First-principles data

C18H12N2O6 (space group P-1) was studied in r²SCAN+rVV10, where its volume equals 9.7 Å³/atom.
Within r2SCAN, Sr2TmNbO6 (space group Imm2) is found to have a volume of 14.2 Å³/atom.
Within r2SCAN, Ca4PuS5 (space group I4/mmm) is found to have a volume of 23.1 Å³/atom.
NaInF3 (space group C2/m) was studied in r2SCAN, where its volume equals 15.7 Å³/atom.
Within r2SCAN, WRh2Pt (space group I4/mmm) is found to have a volume of 14.5 Å³/atom.
Within r²SCAN+U, LiCrF4 (space group P21/c) is found to have a volume of 10.5 Å³/atom.
Within r²SCAN+rVV10, Tl5Mg3Cl12 (space group P-62m) is found to have a volume of 25.9 Å³/atom.
Within r2SCAN, La4NiIn12 (space group Im-3m) is found to have a volume of 25.6 Å³/atom.
Within r2SCAN, K3Na2NpO6 (space group C2/m) is found to have a volume of 15.4 Å³/atom.
Within r²SCAN+U+rVV10, CsV(C2O4)2·6H2O (space group C2/m) is found to have a volume of 10.3 Å³/atom.
FrRa2Co2F9 (space group R3m) was studied in r²SCAN+U, where its volume equals 16.2 Å³/atom.
Within r2SCAN, ZrTi4Ni (space group P4/mmm) is found to have a volume of 16.9 Å³/atom.
LuNiSn4 (space group Cmmm) was studied in r2SCAN, where its volume equals 22.6 Å³/atom.
Within r2SCAN, Sc3CoGa5 (space group Amm2) is found to have a volume of 16.9 Å³/atom.
Within r2SCAN, Rb2RuF8 (space group C2/m) is found to have a volume of 20.1 Å³/atom.
Sr3Mg7Ge4 (space group C2/m) was studied in r2SCAN, where its volume equals 24.2 Å³/atom.
K3NiPd2O6 (space group C2/m) was studied in r²SCAN+U, where its volume equals 12.8 Å³/atom.
C14H12N2O5S (space group P2_1) was studied in r²SCAN+rVV10, where its volume equals 9.6 Å³/atom.
K3CuSn4 (space group Pmmn) was studied in r2SCAN, where its volume equals 35.4 Å³/atom.
ScTa4B6 (space group Cmmm) was studied in r2SCAN, where its volume equals 10.8 Å³/atom.
Within r2SCAN, NASICON-type CaHf4(PO4)6 is found to have a volume of 14.4 Å³/atom.
In experiments on Ca3Rh4Al12 (P63/mmc), the volume is 16.95 Å³/atom (293 K, diffraction). Ca3Rh4Al12 (space group P6_3/mmc) was studied in r2SCAN, where its volume equals 16.9 Å³/atom.
Ba2Co3N2 (space group Cmce) was studied in r2SCAN, where its volume equals 19.6 Å³/atom.
RhIrGaAl (space group P4mm) was studied in r2SCAN, where its volume equals 13.5 Å³/atom.
Within r2SCAN, Ba3Pd4In4 (space group I-43m) is found to have a volume of 27.0 Å³/atom.
Experiment gives HoRhIn (P-62m) a volume of 20.72 Å³/atom (diffraction). HoRhIn (space group P-62m) was studied in r2SCAN, where its volume equals 20.8 Å³/atom.
HfCuSn (space group P6_3mc) was studied in r2SCAN, where its volume equals 18.4 Å³/atom.
Within r2SCAN, NbAsO4 (space group Pna2_1) is found to have a volume of 13.4 Å³/atom.
Within r2SCAN, CrP4 (space group C2/c) is found to have a volume of 15.7 Å³/atom.
CsPaSe2Cl (space group P2_1/m) was studied in r²SCAN+rVV10, where its volume equals 36.0 Å³/atom.
Y3Ni3Zn8 (space group Immm) was studied in r2SCAN, where its volume equals 16.5 Å³/atom.
TiTa2Al2 (space group P4/mbm) was studied in r2SCAN, where its volume equals 16.8 Å³/atom.